Within DFT-LDA, Pt3O8 [R-3, no. 148] (biaxially strained by +2% in the (0001) plane, cell otherwise fixed) is found to have a calculated band gap of 0.00 eV. Ni2CuIn5 [Imm2, no. 44] (under an applied pressure of 12 GPa) was studied in N12, where its calculated band gap equals 0.00 eV. Within HSE06 hybrid DFT, Mg3PbZn2S6 [P1, no. 1] (using the Mg3HgZn2S6 cell parameters) is found to have a calculated band gap of 2.45 eV. SO3 [P21/c] (+1% uniaxial strain along [001]) was studied in GLLB-SC, where its calculated band gap equals 8.91 eV. TaPbC2 [P3m1] was studied in r²SCAN+rVV10, where its calculated band gap equals 0.00 eV. CsRb2Au3Sb2 [R-3m, no. 166] (using the CsK2Au3Sb2 cell parameters) was studied in OFR2, where its calculated band gap equals 1.18 eV. Within r2SCAN meta-GGA, Ta7V [R-3m] is found to have a calculated band gap of 0.00 eV. Ag5PO4F2 [Amm2, no. 38] was studied in SOGGA, where its calculated band gap equals 0.00 eV. GeSi7 [R-3m] (+2.4% biaxial strain in the (0001) plane) was studied in r2SCAN meta-GGA, where its calculated band gap equals 0.00 eV. Within optB86b-vdW, GeSi6C [Amm2, no. 38] is found to have a calculated band gap of 0.00 eV. Experiment gives CdTe (wurtzite, P63mc) a band gap of 1.53 eV (nanostructure, micro-photoluminescence). Within DSH, hexagonal CdTe (+1.2% shear deformation between [11-20] and [1-100]) is found to have a calculated band gap of 1.67 eV. When Se (P3121) at ambient pressure is measured, the band gap is 1.74 eV. Within r²SCAN+D3(BJ), Se [C2/c, no. 15] (under an applied pressure of 2 GPa) is found to have a calculated band gap of 0.71 eV. When unstrained BaTiSe3 (P31c) is measured, the band gap is 0.2 eV (lowest absorption edge in polarised infrared transmission). BaTiSe3 [P3m1, no. 156] (+1.5% shear deformation between [0001] and [11-20]) was studied in PBE0, where its calculated band gap equals 1.88 eV. Within HSE06 hybrid DFT, Ga5NPAs3 [P1, no. 1] (Cm chemical order, 37% hetero-pairs) is found to have a calculated band gap of 0.72 eV. Ba2RhPdSn4 [Amm2, no. 38] (-1.5% equibiaxial strain in (100)) was studied in r2SCAN meta-GGA, where its calculated band gap equals 0.00 eV. Within SOGGA, PbSnSeTe [P2/m] is found to have a calculated band gap of 0.00 eV.